First-principles data

crystal; symmetry; measured; theory; mean atomic volume [Å³ per atom]
rhombohedral As3 Li1 Mn3 Na1; R3m, No. 160; -; r²SCAN; 20.3
orthorhombic Bi2 Pb1 Rb2; Ibam, No. 72; -; PBE; 49.2
orthorhombic Co1 Ge1 W1; Pnma, No. 62; -; r²SCAN; 13.2
orthorhombic N3 Na1 Ti2; Cmc2₁, No. 36; -; r²SCAN; 13.4
Mn2Ge3O8; P63mc; -; r²SCAN+U+rVV10; 10.8
Be3Al2P4; I-42m; -; r²SCAN; 16.3
Zr4Ru; I4/m; -; r²SCAN; 20.7
tetragonal Bi1 F4 Li1; I4₁/a, No. 88; volume = 13.25 Å³/atom (diffraction); PBE; 13.6